InGaNAs (P3m1)
functional: PET-OMAD-S+D3(BJ) (machine-learned potential)
ΔH$_f$: 0.0 eV atom⁻¹

Co2PdPtCu4 (P4mm), at 5 GPa
functional: GGA-PBEsol
magnetization M: 0.5 μB/atom

TiLuO3 (P3m1), at 5 GPa
functional: r²SCAN
density of states within about 0.2 eV of the Fermi energy: 0.374 states/eV per atom
spin polarization near the Fermi level: 100 %
maximum local spin moment: 0.910 μB

K2PbO3 (Cmcm)
functional: GGA-PBE
remark: doubtful
harmonic mean of the directional hole effective masses: 2.061 m0

CuIn$_2$SbS$_2$ (I$\bar{4}$m2)
functional: GGA-PBE
ΔH$_f$: -0.3 eV atom⁻¹

rutile NiF$_2$ (P4$_2$/mnm), -1.6% biaxial strain in the (001) plane
functional: GGA-PBEsol
lattice constant a: 4.560 Å
c lattice constant: 3.085 Å
density: 5.006 g/cm3
average nearest-neighbour interatomic distance: 1.959 Å
d$_{min}$(F–first shell): 1.959 Å
longest center-to-vertex distance in the F coordination polyhedron: 1.995 Å
experiment: unstrained NiF2 (P42/mnm): density 4.7 g/cm³ (298 K); unstrained NiF2 (rutile, P42/mnm): a = 4.65, c = 3.083 Å

B2NP (Cmm2), at 3 GPa
functional: MACE-MPA-0+D3(BJ) (machine-learned potential)
remark: doubtful: it relaxed to a cell whose proportions differ from the given one's by over 8%
cell volume per atom: 11 Å^3/atom

ordered Mg$_{1.5}$Cd$_{1.5}$Sb$_2$ (P$\bar{4}$2m), at 6 GPa
functional: GGA-PBEsol
lattice constant a: 6.480 Å
c lattice constant: 6.262 Å
density: 5.665 g/cm3
average nearest-neighbour interatomic distance: 2.762 Å

Ba$_3$Si$_2$ (P4$_3$2$_1$2)
functional: PBE+D3(BJ)
Debye temperature from elastic constants: 198.8 K

BaMnOF$_4$ (Fdd2)
functional: r²SCAN
magnetization M: 0.4 μB/atom

GeBrI, sheet, +1.5% biaxial strain in its plane
functional: HSE06@PBE
remark: doubtful
ionization energy: 6.8 eV

orthorhombic ZnSiN$_2$ (Pna2$_1$)
functional: rev-vdW-DF2
CBM effective mass: 0.33 m0

AgCrSeTe (R3m), +3% biaxial strain in the (0001) plane
functional: DFT-LDA
cell volume per atom: 23 Å^3/atom

Mg2Cd3Te5 (R3m), +2% uniaxial strain along [0001], other dimensions held
functional: r²SCAN
CBM effective mass: 0.13 m0

ordered In$_{0.5}$Al$_{0.5}$Sb (P3m1), on the lattice of InGaSb2
functional: GGA-PBEsol
lowest q = 0 optical phonon frequency ν$_{opt}$ (minus sign if imaginary): 34.54 cm-1

Bi2Te2Se (R3m), +0.8% uniaxial strain along [1-100]
functional: PBE+D3(BJ)
CBM effective mass: 0.10 m0

ordered Sc$_{0.8}$In$_{0.2}$N (R$\bar{3}$m), +3% biaxial strain in the (0001) plane, other dimensions held
functional: GGA-PBEsol
calculated energy band gap: 0.4 eV

GeSn3O4 (P4mm), on the lattice of CdSn3O4
functional: HSE06@PBE
calculated minimum vertical band gap: 2.135 eV

CsLaS$_2$ (R$\bar{3}$m)
functional: PET-MAD-S 1.6 (machine-learned potential)
cell volume per atom: 32 Å^3/atom

AlBP$_2$ (P$\bar{4}$m2)
functional: GGA-PBE
lowest q = 0 optical phonon frequency ν$_{opt}$ (minus sign if imaginary): 190.2 cm-1

ordered Hf$_{0.2}$Zr$_{0.8}$Se$_2$ (R$\bar{3}$m)
functional: GGA-PBE
cell volume per atom: 24 Å^3/atom

ScSbSe$_2$Te, two-dimensional crystal
functional: GGA-PBE
average nearest-neighbour interatomic distance: 2.786 Å
vertical height h between the lowest and highest atoms: 6.777 Å
lattice constant a: 4.078 Å
average Sc-site bond length (3 nearest neighbors): 2.643 Å

willemite-II Si3N4 (I-43d)
functional: PBE0
calculated minimum vertical band gap: 6.382 eV
experiment: Si3N4 (Fd-3m): band gap 5.05 eV

ThCu4Al8 (I4/mmm)
functional: AM05
remark: doubtful: it includes the strain energy of another functional's geometry
ΔH$_f$: -0.3 eV atom⁻¹